Simulation summary

Calculations on lanthanum monogermanide (LaGe) [Cmcm] with r²SCAN yield a shear modulus of 35.6 GPa, an E of 90.2 GPa, a Poisson's ratio ν of 0.27, a density ρ of 6.52 g cm⁻³, a K of 63.2 GPa and an elastic anisotropy index Aᵁ of 1.1.
With r²SCAN, we obtain for Au1 Ga1 Li2 [F-43m] a shear modulus of 32.1 GPa, an E of 83.5 GPa, a Poisson's ratio ν of 0.30, a density ρ of 7.93 g cm⁻³, a K of 69.4 GPa and an elastic anisotropy index Aᵁ of 3.4.
Calculations on rutile-type ruthenia with r²SCAN yield a shear modulus of 109 GPa, an E of 288 GPa, a Poisson's ratio ν of 0.32, a density ρ of 7.03 g cm⁻³, a K of 260 GPa and an elastic anisotropy index Aᵁ of 2.8. Experimentally, it has a density of 6.97 g/cm³ (tetragonal, relative density) and a bulk modulus of 270 GPa (single crystal, high-pressure single-crystal X-ray diffraction).
Calculations on Hf1 Mo1 N1 [P4/nmm] with r²SCAN yield a shear modulus of 157 GPa, an E of 394 GPa, a Poisson's ratio ν of 0.26, a density ρ of 12.1 g cm⁻³, a K of 268 GPa and an elastic anisotropy index Aᵁ of 0.18.